Simulation summary

formula & space group & functional & rate of change of the band gap with pressure [meV/GPa] & calculated dE_g/d ln V [eV] & calculated logarithmic volume derivative of the minimum direct bandgap [eV] & bulk modulus B [GPa] & measured \\
\hline
wurtzite MgSe & P63mc & r²SCAN+rVV10 & 91.4 & -4.65 & -4.65 & 50.9 & MgSe (Fm-3m): bulk modulus = 62.8 GPa (powder, energy-dispersive X-ray diffraction under pressure) \\